Computed values

TiRhCoAl (P4mm), (110) surface, 8.5 Å film
functional: DFT-PBE
remark: doubtful
electronic density of states near the Fermi level (within about 0.2 eV): 0.358 states/eV per atom

NiPt (#187), (11-20) slab, film thickness 6.8 Å
functional: MACE-MPA-0 (machine-learned potential)
γ_surf: 1.89 J/m^2

Al2PAs (Pmn21), (110) surface, 10.2 Å film
functional: DFT-r2SCAN
ionisation energy: 5.75 eV

Mg2GeSiO6 (R3), neutral Mg-on-Ge antisite, 40-atom cell, from the pure elements
functional: SevenNet-l3i5 (machine-learned potential)
ΔEf: 1.80 eV

anti-CdI2-type dititanium monoxide, (11-20) slab, film thickness 4.4 Å
functional: DFT-PBEsol
γ_surf: 2.31 J/m^2

yttrium sesquioxide (#167), (0001) slab, film thickness 7.5 Å
functional: DFT-PBE
ionisation energy: 3.99 eV

SnGeSeTe (#160), (11-20) slab, film thickness 4.2 Å
functional: revPBE
electron affinity χ: 3.53 eV

indium metal (#194), (0001) slab, film thickness 8.3 Å
functional: DFT-PBEsol
remark: doubtful: it includes the strain energy of another functional's geometry
γ_surf: 0.42 J/m^2
measured: In (I4/mmm): mean surface energy 0.674 J/m² (high temperature, near melting point)

2H-moly disulfide, neutral V_S center, in the sulfur-rich limit, using a cell of 24 atoms
functional: r2SCAN+rVV10
remark: doubtful: it includes the strain energy of another functional's geometry
ΔEf: 3.21 eV

MgMnMo2N4 (#164)
functional: DFT-PBEsol
average volume per atom: 9.4 Å³ per atom

Ru2B3 (#194)
functional: PET-MAD-S 1.6 (machine-learned potential)
average volume per atom: 9.4 Å³ per atom
measured: volume 9.36 Å³/atom (diffraction)

gamma-TiCu (#129), (1 0 0) slab, film thickness 9.2 Å
functional: PET-OMAD-S (machine-learned potential)
γ_surf: 2.28 J/m^2

Li2Ga2AlSn (Cm)
functional: DFT-PBE
remark: doubtful: it includes the strain energy of another functional's geometry
ΔEf: -0.19 eV/atom

ordered Mg0.25Zn0.75O (#38)
functional: MACE-MPA-0 (machine-learned potential)
average volume per atom: 12.9 Å³ per atom

WMoS2Se2 (#187), Nb_Mo center, sublattice concentration 1/4
functional: PBE+D3(BJ)
lattice parameter a: 3.240 Å
c: 12.28 Å
average of the 6 shortest interatomic distances from the doping site: 2.446 Å
change in average atomic volume: 0.497 %

ordered Ge0.5Si0.5O2 (#5), Ga_Si center, sublattice concentration 1/6
functional: DFT-HSE06
computed maximum gap around the Fermi energy: 4.900 eV
computed energy of the lowest unoccupied state relative to the highest occupied state: 0.473 eV
net μ_spin per cell: 1 Bohr magnetons
maximum local spin moment: 0.282 Bohr magnetons

TaGeSi (#153), (0001) slab, film thickness 11.1 Å
functional: DFT-PBE
electron work function: 4.49 eV

δ′-Ti2N (I41/amd), (001) surface, 8.9 Å film
functional: DFT (LDA)
electronic density of states near the Fermi level (within about 0.2 eV): 0.547 states/eV per atom

Rh3Se8 (#148)
functional: DFT-PBE
ΔEf: -0.34 eV/atom

low cristobalite (silicon(IV) oxide), (0 0 1) slab, film thickness 8.6 Å
functional: DFT (LDA)
γ_surf: 2.28 J/m^2
measured: SiO2 (amorphous): mean surface energy 0.26 J/m² (296 K, total surface energy (enthalpy), heat of solution)

wurtzite zinc monoxide, (10-10) slab, film thickness 8.4 Å
functional: DFT-PBE
remark: doubtful: it includes the strain energy of another functional's geometry
γ_surf: 0.90 J/m^2

MgCd2ZnS4 (#156), Sb_Zn center, sublattice concentration 1/4
functional: DFT-r2SCAN
net μ_spin per cell: 1 Bohr magnetons
maximum local spin moment: 0.288 Bohr magnetons

TiMo2SiC4 (#156), neutral V_C center (site 6 of 8), 48-atom host supercell
functional: DFT-PBEsol
electronic density of states near the Fermi level (within about 0.4 eV): 0.481 states/eV per atom

TiPBr (Pmmn)
functional: PBE+D3(BJ)
computed E_gap: 0.00 eV

2H-tungsten(IV) telluride, 2D slab, 3L
functional: DFT (LDA)
computed smallest direct gap: 1.026 eV

WMoSe4 (P-3m1), Sc substituting for W, 1 in 6
functional: PBE+D3(BJ)
substitution energy: -0.50 eV

Ca2P (#166), (11-20) slab, film thickness 18.7 Å
functional: DFT-r2SCAN
remark: doubtful: it includes the strain energy of another functional's geometry
γ_surf: 0.72 J/m^2

TiBrCl (#129), neutral Ti_Br center, 24-atom host supercell
functional: RPBE
remark: doubtful
net μ_spin per cell: 15 Bohr magnetons
maximum local spin moment: 1.825 Bohr magnetons

La2NiSi3 (#187), (11-20) slab, film thickness 4.0 Å
functional: DFT-PBE
computed E_gap: 0.00 eV

TaVN (#129)
functional: SCAN
electronic density of states near the Fermi level (within about 0.4 eV): 0.460 states/eV per atom

YScTa2O8 (P2), neutral Y interstitial, 24-atom cell, from the pure elements
functional: DFT-PBE
remark: doubtful: it includes the strain energy of another functional's geometry
ΔEf: 3.62 eV

ordered WS1.25Te0.75 (#156)
functional: rev-vdW-DF2
ΔEf: -0.55 eV/atom